Computed values

When WPtCu [P4/nmm] is calculated with MACE-MPA-0 (machine-learned potential), the average volume per atom is 15 A^3/atom. When ScAg3As2O8 [C2/m] (+3% uniaxial strain along [010]) is calculated with B3PW91, the calculated bandgap is 2.9 eV. We ran LDA on SnTe2 [P-3m1] and found that its density of states within about 0.2 eV of the Fermi energy is 0.523 states/eV per atom and its average band velocity magnitude at E_F is 9.797 10⁵ m/s. We ran HSE06 on ZnIn2SnN4 [I-4] and found that its calculated bandgap is 0.8 eV. We ran AM05 on SrCaZnGa [F4̄3m] (at the lattice parameters of SrCaMgGa) (remark: doubtful) and found that its average band velocity magnitude at E_F is 5.879 10⁵ m/s. We ran LDA on SrMg2AsP [P-3m1] (2 + 2 superlattice) and found that its CBM effective mass is 0.38 mₑ. We ran r²SCAN on B₄PAs₂Sb [Pmm2] and found that its bulk modulus is 136 GPa. When Rh₅Co [P4/mmm] (at 1.5 GPa) is calculated with r²SCAN (remark: doubtful), the net magnetization is 0.0 μ_B/atom. When Ni2Cu3Al2 [C2/m] is calculated with MACE-MPA-0 (machine-learned potential), the average volume per atom is 12 A^3/atom. We ran PBEsol on delafossite silver indium oxide and found that its a is 3.283 Å, its c-axis length is 18.82 Å, its density is 7.223 g/cm3, its mean nearest-neighbor separation is 2.090 Å, its minimum first-shell distance around Ag is 2.060 Å and its maximum distance from Ag to its first-shell neighbors is 2.060 Å. When it is measured, a = 3.277, c = 18.887 Å (3-layer polytype, powder XRD). When ordered CdS₀.₂₅Se₀.₅Te₀.₂₅ [P4̄m2] is calculated with LDA, the calculated direct band gap is 0.320 eV. We ran PBEsol on Pb3Hf2O7 [I4/mmm] (on the lattice of Ba3Hf2O7) (remark: without LO-TO splitting) and found that its highest phonon wavenumber at q = 0 (without LO–TO splitting) is 625 cm-1. We ran PET-MAD-S 1.6 (machine-learned potential) on ScAsO₃ [R3m] and found that its lowest zone-center optical phonon frequency (negative if imaginary) is 174.4 cm-1, its lattice thermal conductivity (κ_xx + κ_yy + κ_zz)/3 at 300 K is 10.11 W m⁻¹ K⁻¹, its κ_ph(300 K) perpendicular to the c axis is 11.61 W m⁻¹ K⁻¹, its c-axis lattice thermal conductivity at 300 K is 7.130 W m⁻¹ K⁻¹ and its mean phonon thermal conductivity κ_ph at 300 K, excluding phonon-isotope scattering is 10.12 W m⁻¹ K⁻¹. When L1₂-ordered Pd₃Ag is calculated with MVS, the density of states within about 0.2 eV of the Fermi energy is 1.010 states/eV per atom. We ran SevenNet-0+D3(BJ) (machine-learned potential) on CsAg2I3 [Immm] (remark: without LO-TO splitting) and found that its highest phonon wavenumber at q = 0 (without LO–TO splitting) is 111 cm-1. We ran r²SCAN on Ga₂B₄N₃P₃ [C222] and found that its orientationally averaged effective hole mass (harmonic average) is 0.468 mₑ, its Hill-averaged shear modulus G_H is 130.1 GPa, its aggregate Young's modulus Y (VRH) is 317.7 GPa, its VRH Poisson's ratio is 0.221 and its empirical Vickers hardness estimate is 19.64 GPa. When ordered HgI₂Br₀.₅Cl₀.₅ [P1] is calculated with HSE06+D3, the highest zone-center phonon frequency of the computed cell is 321.3 cm-1 and the energy relative to the composition-weighted average of HgI₂Cl and HgI₂Br in their P1 forms is 0.810 meV/atom. When Rb₂SCl₄I₂ [I4/mmm] is calculated with PBEsol (remark: doubtful), the CBM effective mass is 0.12 mₑ. When CsLiCuAgBr₄ [C2] is calculated with PBE0, the polycrystalline transverse sound velocity is 0.893 km/s and the Debye temperature (elastic) is 91.81 K. When CsLiAuBi [Ama2] is calculated with PBEsol (remark: without LO-TO splitting), the highest phonon wavenumber at q = 0 (without LO–TO splitting) is 277 cm-1. When FePt₂Ni₂ [C2/m] is calculated with HISS, the density of states within about 0.4 eV of the Fermi energy is 0.346 states/eV per atom, the spin polarization ratio near the Fermi energy is -7.63 % and the largest atomic spin magnetic moment is 3.456 μ_B. When Ba2CaSeO6 [Fm-3m] is calculated with PBEsol, the VRH Poisson's ratio is 0.255, the aggregate compressional wave velocity V_P is 6.047 km/s, the polycrystalline transverse sound velocity is 3.468 km/s and the Debye temperature (elastic) is 480.3 K. When FeMn₄ [I4/m] (at 8 GPa) is calculated with MS-B86bl, the net magnetization is 0.0 μ_B/atom. We ran r²SCAN on Cr₃C [Immm] (remark: without LO-TO splitting) and found that its highest phonon wavenumber at q = 0 (without LO–TO splitting) is 732 cm-1.